Calculated properties

CoPtBr₆ (C2/m), alternating spin-up and spin-down (001) planes by rVV10 => largest on-site spin moment 2.420 μ_B, energy relative to the ferromagnetically initialized state -6.90 meV per Co atom
Sr₃NiN₂O (P4/mmm) by HSE06 (remark: not the ground state) => largest on-site spin moment 1.212 μ_B
Na2ScTiO4 (P2/m), +0.8% biaxial strain in the (001) plane by TASK => largest on-site spin moment 0.910 μ_B
2H delafossite cuprous chromite, -0.75% (0001) biaxial strain by HSE06 => largest on-site spin moment 2.886 μ_B [lab value: unstrained CuCrO2 (R-3m): ordered moment = 2.8 μB (single crystal, for Cr, 5 K, neutron diffraction)]
Cs2CrF5 (P4/mmm) by r2SCAN => largest on-site spin moment 2.834 μ_B
La₂VNiO₆ (R-3), +1% (0001) biaxial strain by r2SCAN (remark: not the ground state) => largest on-site spin moment 1.624 μ_B, strain energy per atom 2.251 meV/atom, direction-averaged in-plane stress σip (positive for tension) 3.315 GPa
LuNi2 Laves phase (Fd-3m), on the lattice of PuNi2 by PBEsol => largest on-site spin moment 0.000 μ_B, Poisson's ratio νH in the Hill approximation 0.312, polycrystalline longitudinal elastic wave velocity vl 4.411 km s⁻¹, shear sound speed (polycrystalline) 2.305 km s⁻¹, Debye temperature from elastic wave velocities 316.9 K [lab value: unstrained LuNi2 (F-43m): Debye temperature = 278 K (polycrystal, calorimetric, Cp/T against T² below 4 K)]
manganese hexafluorotitanate (P-1), -1% (010) biaxial strain by BLYP => largest on-site spin moment 4.511 μ_B
LaCrH₆ (R-3m) by r2SCANh => largest on-site spin moment 2.218 μ_B
LiUO3 (R-3c) by PBEsol+SOC => largest on-site spin moment 0.782 μ_B, maximum magnitude of the site-projected orbital moment 1.046 μ_B
Sr3LaRuZnO8 (Amm2), -0.8% biaxial strain in the (100) plane by HSE06 => largest on-site spin moment 2.112 μ_B
VOF2 (Imm2), spins parallel by r2SCAN+D3(BJ) => largest on-site spin moment 1.062 μ_B